Simulation summary

| crystal | symmetry | system | expt. | theory | remark | net magnetic moment [μB/atom] |
|---|---|---|---|---|---|---|
| L12 trinickel aluminide | - | uniaxially strained by +1% along [001] | unstrained Ni3Al (L12, Pm-3m): saturation moment per atom 0.0575 μB | WC | - | 0.10 |
| Fe-Rh compound Fe3Rh | Pm-3m | - | Fe0.75Rh0.25 (alloy): saturation moment per atom 2.39 μB (0 K) | LDA+SOC | not the ground state | 1.87 |
| Pb2Fe2OS2F2 | I4/mmm | at 2 GPa | - | HISS | - | 0.89 |
| LiSrCuF6 (lithium strontium copper fluoride) | P312 | - | - | PBEsol | - | 0.22 |
| MoPtS2Te2 | P3m1 | - | - | r²SCAN+rVV10 | - | 0.38 |
| gadolinium vanadate | P4/nbm | -3% strain along the [110] axis, no transverse cell relaxation | - | r²SCAN | - | 1.17 |
| Fe-Zn compound Fe3Zn | Cmmm | - | - | optB86b-vdW+SOC | doubtful | 0.65 |
| Co2GeS4 | I-42m | - | - | PBEsol | - | 0.00 |
| DyYV2O8 (dysprosium yttrium vanadium oxide) | I-4m2 | - | - | PBEsol+U | - | 0.42 |
| Sc-Mn-Ni compound ScMnNi2 | P4/mmm | - | - | r²SCAN | - | 1.09 |
| Cs2NiF5 (cesium nickel fluoride) | P4/mmm | uniaxially strained by -2.4% along [001] | - | r²SCAN | - | 0.00 |
| Cu3Au-type VPt3 | - | - | saturation moment per atom 0.025 μB (4.2 K, high-field magnetization to 150 kOe) | r²SCAN | - | 0.35 |
| Heusler TaNi2Al | - | at the lattice parameters of HfNi2Al | - | HSE06 | - | 0.03 |
| Cu3Au-type Mn3Pt | - | uniaxially strained by +1.2% along [110] | - | mBEEF | - | 3.17 |
| Gd3RbK2S6 (gadolinium rubidium potassium sulfide) | C2/m | - | - | v2-sregTM | - | 1.75 |
| Nb-Fe-Pt-Pd compound NbFePtPd | I-4m2 | at the lattice parameters of VFePtPd | - | r²SCAN | - | 0.48 |